First-principles data

In experiments on KNbS2 (P63/mmc), the volume is 19.65 Å³/atom (diffraction). At the r²SCAN+rVV10 level, KNbS2 (P21/m, no. 11) shows an atomic volume of 20.3 Å³/atom.
According to r²SCAN+U, GdNi2O4 (P21/c, no. 14) has an atomic volume of 10.5 Å³/atom.
According to r²SCAN, KNaLiAs (P21/m, no. 11) has an atomic volume of 25.7 Å³/atom.
At the r²SCAN+rVV10 level, Bi13Sb2 (C2/m, no. 12) shows an atomic volume of 34.3 Å³/atom.
According to r²SCAN, YMnCo4 (P-6m2) has an atomic volume of 14.3 Å³/atom.
As measured, GeO2 (P42/mnm) has a volume of 9.26 Å³/atom (diffraction). According to r²SCAN, GeO2 (I-42d, no. 122) has an atomic volume of 16.0 Å³/atom.
At the HSE06 level, Cu3HgZn2GaSiTe8 (P222, no. 16) shows an atomic volume of 28.3 Å³/atom.
At the r²SCAN+rVV10 level, Cs2AgGaBr4Cl2 (I4/mmm, no. 139) shows an atomic volume of 29.5 Å³/atom.